At the HSE06 level, a carbon-on-nitrogen substitution (C_{N}) (next to 3 Cr and 3 W) in W2MoCrN4 (Cm) (1 out of 12) (remark: doubtful) shows a net spin moment of the cell of 7.756 μB. According to r2SCAN+D3(BJ), W2SSe2Te (P3m1) has a lattice constant a of 3.319 Å and a lattice constant c of 13.20 Å. At the PBE level, Ta6C5Si(100) surface (C2/m) (14.6 Å thick film) shows a work function of 4.0 eV. According to SevenNet-l3i5 (machine-learned potential), Ga5Sb4Bi(11-20) surface (R3m) (6.6 Å thick film) has a surface energy of 0.3 J/m2. According to PBEsol, the neutral boron interstitial (B_{i}) in WMoN2 (P63/mmc) (calculated in a cell of 32 atoms) has a density of states within about 0.4 eV of the Fermi level of 0.360 states/eV per atom. According to CHGNet 0.3.0 (machine-learned potential), antiferrodistortive SrTiO3(100) surface (11.1 Å thick film) has a surface energy of 0.8 J/m2. According to PBE, TaRu2Al(110) surface (P4/mmm) (6.6 Å thick film) has a density of states within about 0.2 eV of the Fermi level of 0.760 states/eV per atom. According to rigid-ion Morse (force field), tetragonal CaTiO3 has a volume of 11 Å³/atom. When it is measured, the volume is 11.76 Å³/atom (298 K, diffraction).